Simulation summary

[PET-MAD-S 1.6+D3(BJ) (machine-learned potential)] indium phosphide (InP), under uniaxial strain of +2% in the [111] direction: cell volume per atom = 25.6 Å3/atom [experiment: unstrained InP (F-43m): volume = 25.41 Å³/atom (diffraction)]
[PBEsol] GeSiO4 (space group P-421m), -2.4% biaxial strain in the (100) plane: cell volume per atom = 8.5 Å3/atom
[optB88-vdW] Ta2O5 (space group C2/m), -1% biaxial strain in the (001) plane: cell volume per atom = 13.2 Å3/atom [experiment: unstrained Ta2O5 (Pmmm): volume = 12.73 Å³/atom (diffraction)]
[PBE+U] ordered ZnTe₀.₂₅Se₀.₇₅ (space group R3m): cell volume per atom = 24.7 Å3/atom
[PBE] W2TiN3 (space group P-6m2): cell volume per atom = 10.1 Å3/atom
[PBE] magnesium chromium silver carbide (Mg₂CrAg₅C₂) (space group P4/mbm): cell volume per atom = 15.5 Å3/atom
[PBEsol] titanium nickel silicide (TiNiSi₂) (space group Pmn2₁), (001) in-plane biaxial strain of +0.8%: cell volume per atom = 12.8 Å3/atom
[LDA] ZrSiTe (space group P4/nmm): cell volume per atom = 20.0 Å3/atom [experiment: volume = 21.58 Å³/atom (diffraction)]
[PET-OMat-S+D3(BJ) (machine-learned potential)] tantalum vanadium oxide (TaVO₅) (space group I4mm): cell volume per atom = 17.4 Å3/atom [experiment: TaVO5 (Pnma): volume = 16.19 Å³/atom (diffraction)]
[MACE-MPA-0 (machine-learned potential)] hafnium tin oxide (HfSn₃O₆) (space group P4/mmm): cell volume per atom = 13.9 Å3/atom
[PBE] Ga₂B₃N₃As₂ (space group Cm), under 4 GPa: cell volume per atom = 11.0 Å3/atom
[PBEsol] ordered ZnSe₀.₅Te₀.₅ (space group R3m), under 3 GPa: cell volume per atom = 24.0 Å3/atom
[PBE] HfZrCN (space group Cm), (010) in-plane biaxial strain of +2%: cell volume per atom = 12.7 Å3/atom
[PBE] indium gallium aluminum phosphide (InGaAlP₃) (space group Imm2), (001) in-plane biaxial strain of +3%: cell volume per atom = 23.4 Å3/atom
[r2SCAN] α-CoSO₄, (100) in-plane biaxial strain of +1.2%: cell volume per atom = 11.2 Å3/atom [experiment: unstrained CoSO4 (Pnma): volume = 11.45 Å³/atom (diffraction)]
[PET-MAD-S 1.6 (machine-learned potential)] RbCu3S2 (space group C2/m): cell volume per atom = 18.6 Å3/atom
[PBE] zinc oxide (ZnO) (space group P4₂/mnm), (001) in-plane biaxial strain of -0.5%: cell volume per atom = 12.9 Å3/atom [experiment: unstrained ZnO (P63mc): volume = 11.90 Å³/atom (293 K, diffraction)]
[PET-OMat-S (machine-learned potential)] wurtzite InAs (space group P63mc), -1% biaxial strain in the (11-20) plane: cell volume per atom = 29.3 Å3/atom [experiment: unstrained InAs (F-43m): volume = 27.79 Å³/atom (diffraction)]
[PBEsol] scandium gallium oxide (Sc₃GaO₆) (space group R3): cell volume per atom = 11.0 Å3/atom
[PBE] ScLaSi₂O₇ (space group C2), (010) in-plane biaxial strain of +1.6%: cell volume per atom = 13.3 Å3/atom
[PBE] rock-salt HfN: cell volume per atom = 11.7 Å3/atom [experiment: volume = 11.53 Å³/atom (diffraction)]
[GFN1-xTB (tight binding)] tin carbide (SnC₁₁) (space group P-6m2): cell volume per atom = 11.1 Å3/atom
[PBEsol] Mo-Ru compound MoRu (space group P-6m2): cell volume per atom = 14.3 Å3/atom
[PBE] iridium palladium germanide (IrPdGe₂) (space group P2₁): cell volume per atom = 15.4 Å3/atom